First-principles data

Ta2HfAsP2 (Amm2)
functional: optB88-vdW
calculated band gap Eg: 0.0 eV

K2NiF4-type Sr2MnO4, +2.4% equibiaxial strain in (100), other strain components zero
functional: PBEsol+DMFT
remark: not the ground state
max. long-lived d moment (PM state): 2.970 μB
largest instantaneous d-shell moment m_inst: 3.174 μB

cubic Al1 Ir1 Mg1 Ti1 (F-43m), with the lattice vectors of TiIrZnAl
functional: hybrid DFT (HSE06)
calculated band gap Eg: 1.7 eV

YOH (R-3m)
functional: RS-DDH
calculated lowest direct bandgap: 5.553 eV

monoclinic Fe9 Ge1 (C2/m)
functional: HISS
magnetic moment per atom: 2.5 μ_B/atom

Fe2Pt3 (I4/mmm), on the lattice of Fe2Ni3
functional: AM05
magnetic moment per atom: 0.9 μ_B/atom

tetragonal F2 O3 Sn1 Sr2 (P4/nmm)
functional: SevenNet-l3i5 (machine-learned potential)
Hill shear modulus: 23.17 GPa
Hill-averaged Young's modulus: 63.61 GPa
elastic stiffness constant C11: 144.8 GPa
elastic stiffness constant C12: 62.65 GPa
elastic stiffness constant C13: 55.43 GPa
elastic stiffness constant C33: 117.3 GPa

TlBiSe2 (R3m)
functional: AM05+U
volume per atom: 30 Å3/atom

GaAlB2N4 (Pm), +3% biaxial strain in the (010) plane, other dimensions held
functional: LAK
calculated lowest direct bandgap: 4.136 eV

cubic Ga5 Mg1 O8 (F-43m)
functional: DFT (r2SCAN)
calculated band gap Eg: 0.0 eV

tetragonal Eu1 In2 Mg6 (P4/mmm)
functional: DFT-PBEsol
remark: without LO-TO splitting
top zone-centre optical mode: 250 cm^-1

tetragonal B2 Lu1 Ru2 (I4/mmm)
functional: DFT-PBEsol
volume per atom: 14 Å3/atom

monoclinic Ga1 La4 P1 S2 (P2/m), with the lattice vectors of Y4GaPS2
functional: hybrid DFT (HSE06)
average DOS within approximately ±0.2 eV of the Fermi level: 0.267 states/eV per atom

tetragonal Nb4 Ta3 (I4/mmm), +1.5% equibiaxial strain in (110)
functional: DFT (r2SCAN)
remark: without LO-TO splitting
top zone-centre optical mode: 200 cm^-1

orthorhombic Mg1 O3 V1 (Cmcm), +0.8% equibiaxial strain in (100)
functional: DFT (r2SCAN)
volume per atom: 14 Å3/atom
experiment: unstrained Mg1 O3 V1 (Cmmm): volume = 13.88 Å³/atom (diffraction)

trigonal H1 Sb1 Sr1 Zn1 (P3m1)
functional: DFT (r2SCAN)
a: 4.442 angstrom
cell length c: 5.023 angstrom
calculated density: 5.335 g/cm^3
average distance from each atom to its closest neighbor: 2.158 angstrom